Computed values

InAl5N4As2 (R3), Zn substituting for Al (site 2 of 3), 1 in 10 by r²SCAN → a-axis length 5.986 angstrom, lattice constant c 17.98 angstrom, avg. dopant–NN distance (3 neighbors) 2.157 angstrom, change in cell volume per atom -1.755 %
triclinic BaV2P4O14 (P-1, triclinic), titanium at the vanadium position, 1 of 4 replaced by PBEsol → a-axis length 6.186 angstrom, b-axis length 6.277 angstrom, lattice constant c 7.912 angstrom, avg. dopant–NN distance (6 neighbors) 1.973 angstrom, change in cell volume per atom 0.839 %
CuAlSeTe (Cc), S substituting for Te, 1 in 10 by r²SCAN → a-axis length 8.172 angstrom, b-axis length 8.172 angstrom, lattice constant c 6.997 angstrom, avg. dopant–NN distance (4 neighbors) 2.322 angstrom, change in cell volume per atom -1.926 %
orthorhombic Cs2PdBi2 intermetallic (Cmcm, orthorhombic) by HSE06 → a-axis length 7.892 angstrom, b-axis length 15.23 angstrom, lattice constant c 7.054 angstrom, calculated density 6.193 g cm⁻³, mean nearest-neighbor separation 3.138 angstrom, closest atom–atom distance 2.751 angstrom
trigonal Hf4ZrS8Te2 (P3m1, trigonal), selenium at the sulfur position (site 2 of 8), 1 of 24 replaced by r²SCAN+D3(BJ) → a-axis length 3.696 angstrom, lattice constant c 30.54 angstrom, avg. dopant–NN distance (3 neighbors) 2.677 angstrom, change in cell volume per atom 0.466 %
rhombohedral Bi10Se3 (bismuth selenide) (R-3m, rhombohedral), tellurium at the selenium position (3-fold site), 1 of 12 replaced by r²SCAN+D3(BJ) → a-axis length 4.408 angstrom, lattice constant c 76.44 angstrom, avg. dopant–NN distance (3 neighbors) 3.077 angstrom, change in cell volume per atom 0.667 %
monoclinic Zn3PBrI2 (Pm, monoclinic), germanium at the phosphorus position, 1 of 4 replaced by r²SCAN → a-axis length 6.966 angstrom, b-axis length 4.035 angstrom, lattice constant c 7.199 angstrom, avg. dopant–NN distance (4 neighbors) 2.409 angstrom, change in cell volume per atom 1.215 %
rhombohedral Zn4Al intermetallic (R-3m, rhombohedral) by r²SCAN → a-axis length 2.784 angstrom, lattice constant c 32.86 angstrom, calculated density 6.516 g cm⁻³, mean nearest-neighbor separation 2.707 angstrom, closest atom–atom distance 2.697 angstrom
tetragonal Mg2HfIn intermetallic (P4/mmm, tetragonal) by r²SCAN → a-axis length 4.321 angstrom, lattice constant c 4.505 angstrom
InGa3P2As2 (Pmm2), Sn substituting for In (next to 2 As and 2 P), 1 in 4 by r²SCAN → a-axis length 4.024 angstrom, b-axis length 8.033 angstrom, lattice constant c 11.37 angstrom, avg. dopant–NN distance (4 neighbors) 2.603 angstrom, change in cell volume per atom 0.892 %
cubic Y4Ir7Ge6 (yttrium iridium germanide) (Im-3m, cubic), tin at the germanium position, 8.33% Sn-doped by r²SCAN → a-axis length 8.393 angstrom, avg. dopant–NN distance (5 neighbors) 2.705 angstrom, change in cell volume per atom 1.198 %
Ir2Ni4GaSi (P-4m2), Co substituting for Si, 1 in 4 by r²SCAN → a-axis length 3.770 angstrom, lattice constant c 6.783 angstrom, avg. dopant–NN distance (12 neighbors) 2.545 angstrom, change in cell volume per atom 0.159 %
monoclinic HfTa2Nb2C5 (hafnium tantalum niobium carbide) (C2/m, monoclinic) by r²SCAN → a-axis length 10.06 angstrom, b-axis length 4.503 angstrom, lattice constant c 7.115 angstrom, calculated density 11.45 g cm⁻³, mean nearest-neighbor separation 2.237 angstrom, lattice angle β of the conventional cell 135.0 deg
orthorhombic Al4CO4 (Cmc2_1, orthorhombic) by r²SCAN → a-axis length 5.735 angstrom, b-axis length 8.533 angstrom, lattice constant c 9.090 angstrom, calculated density 2.746 g cm⁻³, mean nearest-neighbor separation 1.799 angstrom, closest atom–atom distance 1.748 angstrom; vs experiment: a = 5.76, b = 8.537, c = 9.121 Å (diffraction, on the paper's own axes)
orthorhombic Ir3Co intermetallic (Imm2, orthorhombic) by PBEsol → a-axis length 2.692 angstrom, b-axis length 8.556 angstrom, lattice constant c 4.638 angstrom
triclinic In2Al4AsSb5 (P1, triclinic) by r²SCAN → a-axis length 4.380 angstrom, b-axis length 7.233 angstrom, lattice constant c 11.59 angstrom
tetragonal W2B (tungsten boride) (I4/mcm, tetragonal), strontium at the tungsten position, 1 of 16 replaced by r²SCAN → a-axis length 5.609 angstrom, lattice constant c 4.837 angstrom, avg. dopant–NN distance (15 neighbors) 2.873 angstrom, change in cell volume per atom 3.397 %
rhombohedral CdIn2SnO6 (cadmium indium tin oxide) (R3, rhombohedral), lead at the indium position (site 1 of 2), 1 of 6 replaced by r²SCAN → a-axis length 5.562 angstrom, lattice constant c 14.66 angstrom, avg. dopant–NN distance (6 neighbors) 2.291 angstrom, change in cell volume per atom 1.979 %
cubic Ti3Ga2O (titanium gallium oxide) (P4_132, cubic) by r²SCAN → a-axis length 6.823 angstrom
purple plague (AuAl2) (Fm-3m, cubic), hafnium at the gold position, 25% Hf-doped by r²SCAN → a-axis length 6.165 angstrom, avg. dopant–NN distance (8 neighbors) 2.775 angstrom, change in cell volume per atom 7.864 %
orthorhombic ZrPdSb (zirconium palladium antimonide) (Pnma, orthorhombic) by r²SCAN → a-axis length 6.847 angstrom, b-axis length 4.327 angstrom, lattice constant c 7.987 angstrom; vs experiment: a = 6.814, b = 4.289, c = 7.87 Å (diffraction, on the paper's own axes)
Pd2Ga2Al intermetallic, slab cut parallel to the (10-10) plane, slab thickness of about 11 Å, surface indexed in the ordered cell by PBEsol → a-axis length 4.221 angstrom, b-axis length 5.143 angstrom, mean nearest-neighbor separation 2.504 angstrom, thickness between the outermost atoms 9.708 angstrom
monoclinic Cu2GeTe3 (Cm, monoclinic) by r²SCAN (remark: doubtful: a label or description may not fit the structure that was computed) → a-axis length 7.315 angstrom
triclinic Zn2Cd3SeTe4 (P1, triclinic) by PBEsol → a-axis length 4.407 angstrom, b-axis length 7.629 angstrom, lattice constant c 9.886 angstrom, calculated density 5.788 g cm⁻³, mean nearest-neighbor separation 2.615 angstrom, average bond length from Se to its 4 closest atoms 2.608 angstrom
orthorhombic Ta4IrC2 (tantalum iridium carbide) (Cmcm, orthorhombic) by r²SCAN → a-axis length 3.152 angstrom, b-axis length 10.86 angstrom, lattice constant c 11.36 angstrom
NbSe2IBr (P-1), Te substituting for I, 1 in 6 by r²SCAN+D3(BJ) → a-axis length 6.783 angstrom, b-axis length 6.916 angstrom, lattice constant c 7.681 angstrom, avg. dopant–NN distance (2 neighbors) 2.897 angstrom, change in cell volume per atom -0.613 %
tetragonal Zr2SiAsTe2 (P-4m2, tetragonal) by rev-vdW-DF2 → a-axis length 3.752 angstrom, lattice constant c 9.781 angstrom, calculated density 6.522 g cm⁻³, mean nearest-neighbor separation 2.812 angstrom, average bond length from Si to its 8 closest atoms 2.728 angstrom
trigonal GaAl2AsSb2 (P3m1, trigonal), sulfur at the arsenic position (next to 4 Al), 1 of 8 replaced by r²SCAN → a-axis length 4.249 angstrom, lattice constant c 20.84 angstrom, avg. dopant–NN distance (4 neighbors) 2.567 angstrom, change in cell volume per atom 0.120 %
tetragonal Au (I4/mmm, tetragonal) by r²SCAN → a-axis length 2.907 angstrom, lattice constant c 4.152 angstrom
MgSnGe2O7 (C2) by HSE06 → a-axis length 6.561 angstrom, b-axis length 8.575 angstrom, lattice constant c 4.903 angstrom, lattice angle β of the conventional cell 103.5 deg
tetragonal Ag4TiSe4 (silver titanium selenide) (I-42m, tetragonal), vanadium at the titanium position, 1 of 4 replaced by r²SCAN → a-axis length 6.218 angstrom, lattice constant c 11.55 angstrom, avg. dopant–NN distance (4 neighbors) 2.420 angstrom, change in cell volume per atom -0.399 %
CoNi3Si4 (Pmc21) by r²SCAN → a-axis length 6.495 angstrom, b-axis length 5.658 angstrom, lattice constant c 5.133 angstrom, calculated density 6.114 g cm⁻³, mean nearest-neighbor separation 2.258 angstrom, closest atom–atom distance 2.240 angstrom